DFT results

When unstrained SiO2 (P42/mnm) is measured, the optical gap is 8.75 eV (single crystal, 290 K, optical absorption threshold). With DFT-r2SCAN, we obtain for α-quartz silicon(IV) oxide ((11-20) plane strained biaxially by +3%) a theoretical smallest direct gap of 6.243 eV. In the lab, Ge2Sb2Te5 (P-3m1) shows an optical gap of 0.5 eV (hexagonal). Calculations on trigonal GST225 with DFT (LDA) (remark: doubtful: the gap is so narrow that the bands may be crossed or inverted) yield a theoretical smallest direct gap of 0.032 eV. Calculations on BiSbSeTe2 in #8 (+4.5% (001) biaxial strain, out-of-plane dimension fixed) with r2SCAN+D3(BJ) yield a theoretical smallest direct gap of 0.599 eV. With HSEsol, we obtain for Zn3S2Te in P3m1 (+2% biaxial strain in the (0001) plane) a theoretical smallest direct gap of 1.339 eV. With DFT-HSE06, we obtain for YIn2GaO6 in #146 (-2% uniaxial strain parallel to [1-100]) a theoretical smallest direct gap of 3.691 eV. With PBE0@PBE, we obtain for tetragonal barium dioxide (+1.8% [001]/[100] shear strain) a theoretical smallest direct gap of 4.745 eV. With HSE03, we obtain for aluminum orthoniobate in #30 ((100) plane strained biaxially by -0.75%) a theoretical smallest direct gap of 4.625 eV. With HSE06@PBE, we obtain for NaInF4 in R-3m a theoretical smallest direct gap of 6.976 eV.